Computed values

When Zn$_3$S$_2$Se [Cmc2$_1$, #36] is calculated with HSEsol, the theoretical min. direct gap is 2.958 eV.
We ran DD-RSH-CAM on SeS$_2$ [C2, #5] (under uniaxial strain of +1% in the [010] direction) and found that its theoretical min. direct gap is 3.044 eV.
We ran MS-PBEl on CdHg$_2$Zn$_2$Se$_5$ [R3m, #160] (+1.2% (0001) biaxial strain) and found that its V/N is 27.4 Å³/atom.
When BaAg$_2$Si$_2$ [I4/mmm, #139] (-1% (110) biaxial strain) is calculated with r²SCAN, the unit-cell parameter a is 4.569 Å, the unit-cell parameter c is 10.31 Å, the crystallographic density D$_x$ is 6.312 g/cm3, the average nearest-neighbor distance ⟨d$_{NN}$⟩ is 2.696 Å, the shortest Si–X distance (X in the first shell) is 2.354 Å and the longest Si–neighbour distance in the first coordination sphere is 2.680 Å.
We ran GGA-PBEsol on Mn$_2$CuSi [P4/mmm, #123] and found that its compression modulus is 186 GPa.
When CrB-type YSi is calculated with r²SCAN, the crystallographic density D$_x$ is 4.469 g/cm3, the average nearest-neighbor distance ⟨d$_{NN}$⟩ is 2.729 Å, the unit-cell parameter a is 4.285 Å, the lattice parameter b is 10.56 Å, the unit-cell parameter c is 3.842 Å and the average nearest-neighbor distance at the 7-coordinate Y site is 3.013 Å. In experiments on it, the density is 4.5 g/cm³ (Bf) and a = 4.25, c = 3.83 Å (on the paper's own axes).
We ran LDA (VWN) on MoGeAs [P4/nmm] and found that its theoretical energy band gap is 0.00 eV.
We ran r²SCAN on Rb$_2$CuAuC$_4$ [Pmmm, #47] (at 1 gigapascals) and found that its theoretical energy band gap is 1.80 eV.
When Heusler Ni$_2$MgSb is calculated with r²SCAN, the crystallographic density D$_x$ is 7.666 g/cm3, the average nearest-neighbor distance ⟨d$_{NN}$⟩ is 2.646 Å, the unit-cell parameter a is 6.111 Å and the average nearest-neighbor distance at the 8-coordinate Mg site is 2.646 Å. Experiment gives it a = 6.062 Å (Cu2MnAl type).
When BaMgZnGa2 [I-4m2] (+1% uniaxial strain along [110]) is calculated with HSE06, the electronic DOS in a window of about ±0.2 eV centered on the Fermi energy is 0.389 states/eV per atom, the total energy per atom referenced to zero strain is 0.424 meV per atom and the longitudinal stress in uniaxial tension (+) or compression (−) is 0.572 GPa.
When NbFeSb half-Heusler (-1% (001) biaxial strain) is calculated with PET-MAD-S 1.6 (machine-learned potential), the directionally averaged lattice thermal conductivity κ$_L$ at 300 K is 29.18 W/m-K, the lattice contribution to the thermal conductivity normal to the c axis at 300 K is 29.14 W/m-K, the lattice contribution to the c-axis thermal conductivity at 300 K is 29.27 W/m-K and the average lattice thermal conductivity of the isotopically pure crystal at 300 K is 29.49 W/m-K. Experiment gives unstrained NbFeSb (F-43m) a thermal conductivity of 14 W/(m K) (polycrystal, 295 K, laser flash) and a thermal conductivity of 17 W/(m K) (polycrystal, 295 K).
When Ti$_2$ZnN [P6$_3$/mmc, #194] (+2% biaxial strain in (0001), no Poisson relaxation) is calculated with r²SCAN, the average nearest-neighbor distance ⟨d$_{NN}$⟩ is 2.276 Å, the shortest N–X distance (X in the first shell) is 2.088 Å and the longest N–neighbour distance in the first coordination sphere is 2.088 Å.
When Sr$_2$CuInO$_3$S [P4/nmm, #129] (+1.6% biaxial strain in (001), no Poisson relaxation) is calculated with GGA-PBEsol (remark: without LO-TO splitting), the top zone-centre optical mode is 600 cm⁻¹.
When RhSn2 [Fm-3m] is calculated with GGA-PBEsol (remark: without LO-TO splitting), the top zone-centre optical mode is 163 cm⁻¹.
We ran r²SCAN on Ti$_2$VNi [P4/mmm, #123] and found that its minimum optical phonon frequency ω$_{min}$ at the Γ point (imaginary modes negative) is 169.7 cm⁻¹.
When K$_2$AlTlI$_6$ [R3, #146] is calculated with MVS, the harmonic mean of the directional hole effective masses is 1.352 m_e.